Within SevenNet-l3i5 (machine-learned potential), ordered SnTe0.5S0.5 (P4/mmm) (on the lattice of Pb2TeS) is found to have a bulk modulus of 28 GPa.
Within PET-OMat-S (machine-learned potential), Co3Fe (C2/m) is found to have a bulk modulus of 176 GPa.
Within GGA-PBE, InTe (Fm-3m) is found to have a bulk modulus of 40 GPa. As measured, it has a bulk modulus of 69.7 GPa (6-coordinate).
Within CHGNet 0.3.0 (machine-learned potential), B2 AlNi (Pm-3m) is found to have a bulk modulus of 159 GPa. As measured, it has a bulk modulus of 158 GPa.